DFT results

cubic CdF2, external pressure of 10 GPa by PBE+SOC → harmonic average of the effective mass of holes over crystal directions 2.879 m_e
B1 CaSe by optB88-vdW → harmonic average of the effective mass of holes over crystal directions 0.403 m_e
Mg3PbSe4 (P-43m, cubic) by DFT (PBEsol) → harmonic average of the effective mass of holes over crystal directions 0.702 m_e, Voigt–Reuss–Hill shear modulus 4.55 GPa, Young's modulus (Voigt–Reuss–Hill average) 13.19 GPa, elastic modulus C11 51.23 GPa, elastic modulus C12 39.22 GPa
zinc-blende GaAs (F-43m), -3% biaxial strain in the (111) plane by DFT (PBEsol) → harmonic average of the effective mass of holes over crystal directions 0.091 m_e, Voigt–Reuss–Hill shear modulus 44.35 GPa, Young's modulus (Voigt–Reuss–Hill average) 113.4 GPa, E(ε) − E(0) 23.00 meV per atom, mean in-plane stress σ∥ (positive = tensile) -5.506 GPa [observed: unstrained GaAs (F-43m): hole mass 0.47 m_e (averaged mass), shear modulus 46.6 GPa; unstrained GaAs (zincblende, F-43m): Young's modulus 120 GPa]
zinc-blende InP by rSCAN → harmonic average of the effective mass of holes over crystal directions 0.164 m_e [observed: hole mass 0.6 m_e (zincblende)]
YBi2O4F (P4/mmm, tetragonal) by DFT (PBE) (remark: doubtful) → harmonic average of the effective mass of holes over crystal directions 1.054 m_e
CdZn3O4 (Cm, monoclinic) by DFT-LDA → harmonic average of the effective mass of holes over crystal directions 0.236 m_e
MgZnTe2 (R3m, rhombohedral) by LAK → harmonic average of the effective mass of holes over crystal directions 0.318 m_e
InB2N2P (P3m1, trigonal) by DFT-LDA → harmonic average of the effective mass of holes over crystal directions 0.351 m_e
Sr4Se3S (Pm-3m, cubic) by DFT (PBEsol) → harmonic average of the effective mass of holes over crystal directions 0.415 m_e, Voigt–Reuss–Hill shear modulus 30.45 GPa, Young's modulus (Voigt–Reuss–Hill average) 75.16 GPa, Γ-point frequency of the computational cell's topmost phonon branch 165.1 cm^-1, excess enthalpy over a mechanical mixture of Fm-3m SrS and Fm-3m SrSe 10.31 meV per atom, ν (Hill average) 0.234
BN (F-43m, cubic), uniaxially strained by +1.2% along [110] by DFT (PBEsol) → harmonic average of the effective mass of holes over crystal directions 0.569 m_e, E(ε) − E(0) 2.075 meV per atom, σ_uniaxial (tensile > 0) 10.46 GPa
LiYSe2 (R-3m) by DFT (PBEsol) → harmonic average of the effective mass of holes over crystal directions 0.603 m_e, Voigt–Reuss–Hill shear modulus 28.24 GPa, Young's modulus (Voigt–Reuss–Hill average) 70.21 GPa, elastic modulus C11 99.97 GPa, elastic modulus C12 27.55 GPa
delafossite CuAlO2 (R-3m, rhombohedral) by DFT (PBEsol) (remark: doubtful) → harmonic average of the effective mass of holes over crystal directions 2.551 m_e [observed: hole mass 0.9 m_e (delafossite 3R, single crystal, in the basal plane, 300 K, ARPES)]
CuAg3I4 (P-43m, cubic) by GFN1-xTB (tight binding) → harmonic average of the effective mass of holes over crystal directions 0.709 m_e, Voigt–Reuss–Hill shear modulus 10.81 GPa, Young's modulus (Voigt–Reuss–Hill average) 30.03 GPa, Γ-point frequency of the computational cell's topmost phonon branch 172.4 cm^-1, excess enthalpy over a mechanical mixture of F-43m CuI and F-43m AgI -8.190 meV per atom, ν (Hill average) 0.389
alpha-cristobalite SiO2 (P41212) by r2SCAN meta-GGA → harmonic average of the effective mass of holes over crystal directions 1.825 m_e
half-Heusler HfPtGe, uniaxially strained by +1.6% along [001] by DFT (PBE) → harmonic average of the effective mass of holes over crystal directions 0.314 m_e
hexagonal La2O2S (P-3m1), +4.5% biaxial strain in the (0001) plane by DFT (PBE) (remark: doubtful) → harmonic average of the effective mass of holes over crystal directions 2.017 m_e
γ-CuI (F-43m, cubic) by GFN1-xTB (tight binding) → harmonic average of the effective mass of holes over crystal directions 0.826 m_e [observed: hole mass 1.4 m_e (γ)]
NaNGeO (R3m, rhombohedral) by DFT (PBE) → harmonic average of the effective mass of holes over crystal directions 1.426 m_e
periclase (MgO), uniaxially strained by -0.8% along [001] by rev-vdW-DF2 → harmonic average of the effective mass of holes over crystal directions 0.856 m_e, E(ε) − E(0) 0.491 meV per atom, σ_uniaxial (tensile > 0) -2.072 GPa
AlBN2 (P3m1, trigonal), uniaxially strained by -1.5% along [1-100] by PBE+D4 → harmonic average of the effective mass of holes over crystal directions 0.843 m_e, E(ε) − E(0) 2.118 meV per atom, σ_uniaxial (tensile > 0) -5.607 GPa
griceite (LiF), +1% (111) biaxial strain by DFT (PBEsol) (remark: doubtful) → harmonic average of the effective mass of holes over crystal directions 2.277 m_e
sphalerite-type CdSe, uniaxially strained by -2.4% along [001], zero transverse strain by DFT (PBEsol) → harmonic average of the effective mass of holes over crystal directions 0.122 m_e, E(ε) − E(0) 3.443 meV per atom, σ_uniaxial (tensile > 0) -1.542 GPa [observed: unstrained CdSe (P63mc): hole mass 0.6 m_e (density-of-states)]
rock-salt MgSe (Fm-3m, cubic) by DFT (PBEsol) → harmonic average of the effective mass of holes over crystal directions 0.344 m_e, Voigt–Reuss–Hill shear modulus 44.37 GPa, Young's modulus (Voigt–Reuss–Hill average) 108.5 GPa, elastic modulus C11 127.3 GPa, elastic modulus C12 33.97 GPa
Al2PAs (P-4m2, tetragonal), +1% (001) biaxial strain by DFT (PBEsol) → harmonic average of the effective mass of holes over crystal directions 0.277 m_e, Voigt–Reuss–Hill shear modulus 42.58 GPa, Young's modulus (Voigt–Reuss–Hill average) 107.7 GPa, elastic modulus C11 140.4 GPa, elastic modulus C12 31.97 GPa
wurtzite BP (P63mc) by r2SCAN meta-GGA → harmonic average of the effective mass of holes over crystal directions 0.343 m_e
CsLi3F4 (Pm-3m, cubic) by optB88-vdW (remark: doubtful) → harmonic average of the effective mass of holes over crystal directions 0.977 m_e